DFT results

When MgAg2GeS4 (I-4) is calculated with DFT-LDA, the V/N is 21 Å³/atom.
When KAuC2 (P42/mmc) is calculated with r2SCAN meta-GGA, the V/N is 25 Å³/atom.
When TiAgZnIn (Cmm2) is calculated with SOGGA, the V/N is 17 Å³/atom.
We ran DFT (PBEsol) on ordered Hf0.25Ti0.75Ir (Imm2) and found that its V/N is 15 Å³/atom.
We ran HSE06 hybrid DFT on In3Al4P4As3 (R3m) and found that its V/N is 24 Å³/atom.
When TlPF6 (R-3m) (-0.8% biaxial strain in the (0001) plane) is calculated with DFT (PBEsol) (remark: doubtful: two programs disagree under PBEsol), the V/N is 15 Å³/atom. Experiment gives unstrained TlPF6 (Pa-3) a volume of 15.64 Å³/atom (diffraction).
We ran HISS on Ni2Li intermetallic (P-3m1) (remark: doubtful) and found that its V/N is 12 Å³/atom.
When the hafnium indium boride Hf2InB2 (Cmmm) is calculated with DFT (PBEsol), the V/N is 14 Å³/atom.